First-principles data

DFT (PBE) gives Co2NiSi6 (space group No. 164) (remark: doubtful: it includes the strain energy of another functional's geometry) a formation energy from the elements of -0.4 eV per atom.

DFT-LDA predicts that a (11-20) film of MgAl2 (about 7 Å thick ({110} on the underlying cubic axes), with In for the outermost Al) (remark: doubtful) has an electronic density of states near the Fermi level (within about 0.2 eV) of 0.521 states/eV per atom.

vdW-DF2 gives an ultrathin sheet of rhombohedral boron nitride (4 monolayers) a calculated minimum direct band gap of 4.377 eV. Measurements on BN (hexagonal (layered), P63/mmc) find a smallest direct gap of 6.42 eV (film, 300 K, photocurrent excitation spectroscopy).

DFT-LDA gives a film with its surfaces parallel to the (110) planes of YCu (thickness ≈ 7 Å, Zr substituted for the outermost Y) a net spin moment of 0.0 μB/atom.